Simulation summary

DFT (PBEsol) predicts that Ru2AgNi (P4/mmm, tetragonal) has an energy of formation of 0.51 eV/atom.
r2SCAN meta-GGA predicts that zinc-blende BP (F-43m) (at 5 GPa) has a calculated smallest direct gap of 3.691 eV. When BP (F-43m) is measured, the smallest direct gap is 4.25 eV (film, photo- and electroreflectance).
DFT (PBE) predicts that PtS (P42/mmc) (-1% biaxial strain in the (001) plane) has a volume of 18.8 Å³/atom. Measurements on unstrained PtS (P42/mmc) find a volume of 18.36 Å³/atom (diffraction).
DFT-LDA gives CsCl-type HgCa a volume of 24.5 Å³/atom.